Computed values

compound  space group  system  method  remark  result  experiment
KBaVO₄  Pnma  -  HSE06  -  calculated lowest direct bandgap 5.65 eV; calculated electronic band gap Eg with SOC included 5.64 eV  -
CaAs₂O₆  P3̄1m  -  HSE06  -  calculated lowest direct bandgap 5.97 eV; calculated electronic band gap Eg with SOC included 5.67 eV  -
chalcopyrite copper indium ditelluride  -  -  r2SCANh  -  calculated lowest direct bandgap 1.02 eV; theoretical density 5.96 g/cc; energy relative to competing phases -52 meV atom⁻¹  band gap 0.96 eV (approximate), density 6.1 g/cm³ (chalcopyrite)
Ca2MoO5  P1  -  HSE06  -  calculated lowest direct bandgap 3.54 eV; calculated electronic band gap Eg with SOC included 3.47 eV; theoretical density 3.69 g/cc; energy relative to competing phases 70 meV atom⁻¹  -
Mg₃Nb₂O₈  C2/c  -  HSE06  -  calculated lowest direct bandgap 5.57 eV; calculated electronic band gap Eg with SOC included 5.42 eV  -
Na2HgSiTe4  C2  -  HSE06  -  calculated lowest direct bandgap 2.12 eV; calculated electronic band gap Eg with SOC included 1.92 eV  -
perovskite holmium scandium oxide  -  -  HSE06  4f levels left out  calculated lowest direct bandgap 6.40 eV; calculated electronic band gap Eg with SOC included 6.40 eV  HoScO3 (Pnma): band gap 5.95 eV (film, ellipsometry)
PtSe  P4₂/mmc  -  HSE06  -  calculated lowest direct bandgap 1.26 eV  -
Cu₂CdSnTe₃S  Cm  -  HSE06  -  calculated lowest direct bandgap 0.77 eV; theoretical density 5.73 g/cc; energy relative to competing phases 21 meV atom⁻¹  -
YSI  Pmmn  -  HSE06  -  calculated lowest direct bandgap 3.46 eV; calculated electronic band gap Eg with SOC included 3.22 eV  -
Cu₂HgGeTe₃S  Cm  -  HSE06  -  calculated lowest direct bandgap 0.52 eV; theoretical density 6.39 g/cc; energy relative to competing phases 32 meV atom⁻¹  -
chalcopyrite BeSnAs₂  I4̄2d  -  HSE06  -  calculated lowest direct bandgap 1.51 eV; calculated electronic band gap Eg with SOC included 1.20 eV  -
Bi₃ScO₆  R3̄  spin-restricted  r2SCANh  -  calculated lowest direct bandgap 3.64 eV; theoretical density 7.95 g/cc  -
CaGe3O4  P-62c  -  HSE06  -  calculated lowest direct bandgap 3.07 eV; calculated electronic band gap Eg with SOC included 3.07 eV  -
zinc-blende indium(III) arsenide  -  -  HSE06  -  calculated lowest direct bandgap 0.42 eV; calculated electronic band gap Eg with SOC included 0.30 eV  band gap 0.35 eV (zincblende, 298 K, direct), band gap 0.35 eV (zincblende, 300 K)
LiNiSbO₄  P4₁22  -  HSE06  -  calculated lowest direct bandgap 3.98 eV; theoretical density 5.36 g/cc; energy relative to competing phases -19 meV atom⁻¹  -